{"compound": "Rh2LaP2", "space_group": "I4/mmm, No. 139", "method": "DFT (PBEsol)", "lowest zone-center optical phonon frequency (negative if imaginary) [cm-1]": 101.4, "phonon-induced electrical resistivity parallel to the basal plane at room temperature [μΩ cm]": 75.21, "ρc (phonon-limited, 300 K) [μΩ cm]": 48.99, "electron-phonon mass enhancement parameter λ": 1.268, "electron MFP at room temperature [nm]": 2.130}
{"compound": "n = 3 Ruddlesden–Popper Ti3Sr4O10", "system": "-1% biaxial strain in the (001) plane", "method": "DFT (PBEsol)", "lowest zone-center optical phonon frequency (negative if imaginary) [cm-1]": 74.15, "relative permittivity εr (electronic contribution, averaged over directions)": 5.664, "direction-averaged n(0)": 2.380, "birefringence (ne − no)": -0.063, "observed": "unstrained Ti3Sr4O10 (I4/mmm): electronic permittivity = 4.7 (powder, infrared reflectivity fit)"}
{"compound": "Pd3Ba2P", "space_group": "Pmm2, No. 25", "method": "DFT (PBEsol)", "lowest zone-center optical phonon frequency (negative if imaginary) [cm-1]": 48.75, "electron-phonon mass enhancement parameter λ": 0.642, "electron MFP at room temperature [nm]": 3.323}
{"compound": "NbTiC2", "space_group": "P-6m2, No. 187", "method": "hybrid DFT (HSE06)", "lowest zone-center optical phonon frequency (negative if imaginary) [cm-1]": 289.7}
{"compound": "AuSiAs", "space_group": "R3m, No. 160", "system": "-1.5% uniaxial strain along [11-20]", "method": "DFT (r2SCAN)", "lowest zone-center optical phonon frequency (negative if imaginary) [cm-1]": 84.12, "relative permittivity εr (electronic contribution, averaged over directions)": 11.45, "direction-averaged n(0)": 3.384}
{"compound": "SnTe2", "space_group": "P-3m1, No. 164", "method": "r2SCAN+rVV10", "lowest zone-center optical phonon frequency (negative if imaginary) [cm-1]": 99.98}
{"compound": "1T-TaS2", "space_group": "P-3m1", "system": "+3.6% uniaxial strain along [11-20], other dimensions held", "method": "r2SCAN+D3(BJ)", "lowest zone-center optical phonon frequency (negative if imaginary) [cm-1]": 207.3}
{"compound": "La2Br4ICl", "space_group": "Amm2, No. 38", "system": "at 1 GPa", "method": "DFT (r2SCAN)", "lowest zone-center optical phonon frequency (negative if imaginary) [cm-1]": 52.85, "relative permittivity εr (electronic contribution, averaged over directions)": 4.256, "direction-averaged n(0)": 2.063}
{"compound": "Zr2As", "space_group": "I4/mmm, No. 139", "method": "PET-OMat-S (machine-learned potential)", "lowest zone-center optical phonon frequency (negative if imaginary) [cm-1]": 95.73}
{"compound": "AlW3Nb4", "space_group": "Pmmm, No. 47", "method": "MACE-MPA-0 (machine-learned potential)", "lowest zone-center optical phonon frequency (negative if imaginary) [cm-1]": 85.81}
{"compound": "Ga2In2AsP3", "space_group": "P3m1, No. 156", "method": "DFT (PBEsol)", "lowest zone-center optical phonon frequency (negative if imaginary) [cm-1]": 40.84}
{"compound": "Nb2WCN2", "space_group": "Amm2, No. 38", "method": "PET-OMat-S (machine-learned potential)", "lowest zone-center optical phonon frequency (negative if imaginary) [cm-1]": 214.9}
{"compound": "HgAu2SiS3Se", "space_group": "Cm, No. 8", "method": "SevenNet-0 (machine-learned potential)", "remark": "doubtful: it relaxed to a cell whose proportions differ from the given one's by over 8%", "lowest zone-center optical phonon frequency (negative if imaginary) [cm-1]": 17.37}
{"compound": "Al2ZnO4 spinel", "system": "-2.25% uniaxial strain along [111], other dimensions held", "method": "r2SCAN+D3(BJ)", "lowest zone-center optical phonon frequency (negative if imaginary) [cm-1]": 198.4, "relative permittivity εr (electronic contribution, averaged over directions)": 3.197, "direction-averaged n(0)": 1.788, "birefringence (ne − no)": -0.013, "observed": "unstrained Al2ZnO4 (spinel, Fd-3m): refractive index = 1.805 (at 589 nm)"}
{"compound": "SnIr3Ti3Li3Si2", "space_group": "Imm2, No. 44", "system": "+2.25% biaxial strain in the (100) plane", "method": "PET-OMAD-S (machine-learned potential)", "lowest zone-center optical phonon frequency (negative if imaginary) [cm-1]": 84.89}
{"compound": "TiTe3", "space_group": "P21/m", "system": "at 8 GPa", "method": "rVV10", "lowest zone-center optical phonon frequency (negative if imaginary) [cm-1]": 44.22}
{"compound": "ω-Nb", "space_group": "P6/mmm", "method": "DFT (r2SCAN)", "lowest zone-center optical phonon frequency (negative if imaginary) [cm-1]": -163.1}
{"compound": "Pt4VMnMo2", "space_group": "Cmmm, No. 65", "method": "DFT (PBEsol)", "lowest zone-center optical phonon frequency (negative if imaginary) [cm-1]": 80.24}
{"compound": "Sn4PtIr", "space_group": "P4/mmm, No. 123", "method": "DFT-LDA", "lowest zone-center optical phonon frequency (negative if imaginary) [cm-1]": 89.59}
{"compound": "BaLa", "space_group": "P-3m1", "method": "HSE03+SOC", "lowest zone-center optical phonon frequency (negative if imaginary) [cm-1]": 21.84}
{"compound": "W4Cr", "space_group": "I4/m", "method": "hybrid DFT (HSE06)", "lowest zone-center optical phonon frequency (negative if imaginary) [cm-1]": 141.1}
{"compound": "pyrochlore Sc2Si2O7", "space_group": "Fd-3m", "system": "at 8 GPa", "method": "DFT (r2SCAN)", "lowest zone-center optical phonon frequency (negative if imaginary) [cm-1]": 65.24}
{"compound": "Sr4SeTe3", "space_group": "Cmmm", "system": "on the lattice of Ba4SeTe3", "method": "CAM-B3LYP", "lowest zone-center optical phonon frequency (negative if imaginary) [cm-1]": 40.88}
{"compound": "IrAsTe", "space_group": "Pca21", "method": "PET-MAD-S 1.6 (machine-learned potential)", "lowest zone-center optical phonon frequency (negative if imaginary) [cm-1]": 96.21, "average lattice thermal conductivity at room temperature [W/m·K]": 17.90, "directionally averaged lattice thermal conductivity at room temperature without isotope scattering [W/m·K]": 18.34}